compound & space group & case & theory & remark & result & measured \\
\hline
PtCo$_3$N & Pm$\bar{3}$m & +1% biaxial strain parallel to (001) & r2SCAN & - & lowest optical phonon at the zone centre (negative if imaginary) 124.7 cm⁻¹ & - \\
Hg$_2$CdSeTe$_2$ & I$\bar{4}$m2 & - & Stillinger-Weber (force field) & - & shear modulus (Hill average) 17.40 GPa; Young's modulus (Hill average) 46.27 GPa; elastic constant C11 70.72 GPa; elastic constant C12 28.74 GPa; elastic constant C13 36.39 GPa; elastic constant C33 62.18 GPa & - \\
PbSrLi$_2$As$_2$ & P$\bar{3}$m1 & same cell size and shape as Li$_2$SrPbSb$_2$ & PBEsol & - & median energy of the optical transitions 1.828 eV & - \\
BeF$_2$ & I$\bar{4}$2d & - & SevenNet-l3i5 (machine-learned potential) & - & volume 14 Å³ per atom & BeF2 (P6222): volume = 12.43 Å³/atom (diffraction) \\
GaAlP2 & C2/m & at 0.5 GPa & PBEsol & - & lowest optical phonon at the zone centre (negative if imaginary) 70.17 cm⁻¹ & - \\
YTi2TaO8 & I-4m2 & - & DD-r2SCANH & - & calculated band gap 5.0 eV & - \\
ZnMg$_2$O$_3$ & I4/mmm & -2.4% strain applied along the [110] axis & evGW0@PBEsol & doubtful: differences from other cells or methods may come from unequal k-meshes, smearings or other settings & calculated smallest direct gap 5.714 eV & - \\
Mn$_2$ZrAs$_2$ & I4/mmm & - & TPSS & - & density of states within about 0.2 eV of the Fermi level 0.741 states/eV per atom; spin polarisation near the Fermi level 20.15 %; largest spin moment on one atom 2.590 μB & - \\
rhombohedral InSe & - & - & r2SCAN+D3(BJ) & - & lattice constant a 4.024 Å; lattice constant c 25.31 Å; density 5.441 g/cm³; mean distance to the nearest neighbour 2.645 Å; shortest distance from In to its first shell of neighbours 2.644 Å; longest distance from In to its first shell of neighbours 2.787 Å & a = 4 Å (rhombohedral, X-ray diffraction), density = 5.59 g/cm³ (rhombohedral) \\
ordered FeAl$_{0.5}$Ga$_{1.5}$ & C2 & - & PBEsol & doubtful & formation energy -0.2 eV per atom & - \\
PbFCl-type LaSeF & - & - & SevenNet-l3i5 (machine-learned potential) & without LO-TO splitting & highest zone-center phonon 272 cm⁻¹ & - \\
Ni$_2$HfMg & Fm$\bar{3}$m & - & optB88-vdW & without LO-TO splitting & highest zone-center phonon 315 cm⁻¹ & - \\
ScYRb$_2$S$_4$ & P2/m & - & PBEsol & - & hole mass (harmonic mean over directions) 0.504 m_e; shear modulus (Hill average) 30.33 GPa; Young's modulus (Hill average) 75.44 GPa; highest zone-centre vibration of the computed cell 294.1 cm⁻¹; Poisson's ratio (Hill average) 0.244; longitudinal speed of sound in a polycrystal 4.986 km/s & - \\
ordered Ta$_{0.75}$Nb$_{0.25}$Rh & I4/mmm & - & r2SCAN & - & lowest optical phonon at the zone centre (negative if imaginary) 73.40 cm⁻¹ & - \\
BiSeI & C2/m & on the lattice of BiSI & rVV10 & without LO-TO splitting & highest zone-center phonon 178 cm⁻¹ & BiSeI (Pnma): highest zone-centre phonon = 181 cm⁻¹ (film, Raman) \\
CuAl4GaO8 & R3m & - & HSE06 & - & calculated smallest direct gap 2.299 eV & - \\
Ge$_2$SO$_3$ & P2$_1$ & - & HSE06 & - & bulk modulus 23 GPa & - \\
ordered Hg$_{0.5}$Mg$_{0.5}$C$_2$N$_2$S$_2$ & I$\bar{4}$ & - & r2SCAN & - & lowest optical phonon at the zone centre (negative if imaginary) 34.41 cm⁻¹; mean electronic relative permittivity 3.246; long-wavelength refractive index (mean over directions) 1.802; birefringence (extraordinary less ordinary index) -0.168 & - \\
pyrite-type MgSe$_2$ & Pa$\bar{3}$ & - & PBEsol & - & bulk modulus 55 GPa & - \\
ordered In$_{0.75}$Ga$_{0.25}$P$_{0.75}$As$_{0.25}$ & Cm & same cell size and shape as In$_3$GaP$_3$Sb & MVS & - & calculated smallest direct gap 1.293 eV & - \\
ordered Mg$_{0.4}$Zn$_{0.6}$Se$_{0.8}$Te$_{0.2}$ & R3m & -2.4% strain applied along the [1$\bar{1}$00] axis & SevenNet-l3i5 (machine-learned potential) & - & volume 26 Å³ per atom & - \\
ZnRu$_3$ & P$\bar{6}$m2 & - & r2SCAN & - & volume 14 Å³ per atom & - \\
face-centered cubic Au & - & - & LDA & - & density of states within about 0.4 eV of the Fermi level 0.280 states/eV per atom & - \\
HfMoWC2 & R3m & - & HSE06 & - & volume 13 Å³ per atom & - \\